Calculated properties

CsInRuH6 [P312] by mTASK => calculated E_g 3.60 eV
Ga2CuLiSe2S2 [C2], -1.2% equibiaxial strain in (010) by DFT-PBEsol => calculated E_g 1.28 eV
Ga2S2Te [I4_1md], uniaxial strain ∥ [100]: +3% by GLLB-SC => calculated E_g 3.41 eV
PdBaGe3 [I4mm] by WC => calculated E_g 0.00 eV
YLiS2 [I4_1/amd] by DFT-HSE06 => calculated E_g 2.95 eV
GaIn4As5 [I-4], keeping the In4GaP5 lattice by DFT-HSE06 => calculated E_g 1.21 eV [expt.: In0.8Ga0.2As (alloy, zinc blende, F-43m): band gap = 0.51 eV (film, 300 K, photoluminescence)]
double perovskite NbAlSr2O6 by DSH => calculated E_g 5.56 eV
LaSbO4 [C2/c] by DD-r2SCANH => calculated E_g 5.16 eV